First-principles data

- SrMo2O4 [I41/amd]: r2SCAN+U magnetization M 0.00 Bohr magnetons per atom
- Ca4SnO6 [R-3c]: r2SCAN+U magnetization M 0.00 Bohr magnetons per atom
- Fe3InN [Pm-3m]: r2SCAN magnetization M 0.00 Bohr magnetons per atom
- Y2Ni2Si [Immm]: r2SCAN magnetization M 0.00 Bohr magnetons per atom
- europium oxyiodide [P4/nmm]: r2SCAN (remark: the magnetic order is undecided) magnetization M 2.00 Bohr magnetons per atom
- Mg8O7F2 [P-1]: r2SCAN+rVV10 magnetization M 0.00 Bohr magnetons per atom
- LiAuCl2 [R-3m]: HSE06+D3 magnetization M 0.00 Bohr magnetons per atom
- LiEu2ZnIn2 [P-6m2]: r2SCAN magnetization M 0.00 Bohr magnetons per atom
- LiSbS2 [R-3m]: r2SCAN magnetization M 0.00 Bohr magnetons per atom
- CaFeOS [P6_3mc]: r2SCAN magnetization M 0.00 Bohr magnetons per atom
- LiPd2AlO6 [C2/m]: r2SCAN magnetization M 0.00 Bohr magnetons per atom
- BaPo [Fm-3m]: r2SCAN+rVV10 magnetization M 0.00 Bohr magnetons per atom
- HeSiO2 [P3_121]: PBE0 magnetization M 0.00 Bohr magnetons per atom
- MnSc2Se4 [Fd-3m]: r2SCAN magnetization M 0.00 Bohr magnetons per atom [experiment: saturation moment per atom 0.6786 μB (single crystal, in a saturating field, 0.5 K, pulsed-field magnetization to 23 T)]
- LiTiB4 [P6/mmm]: r2SCAN magnetization M 0.00 Bohr magnetons per atom
- EuPt2Si2 [P4/nmm]: r2SCAN magnetization M 0.00 Bohr magnetons per atom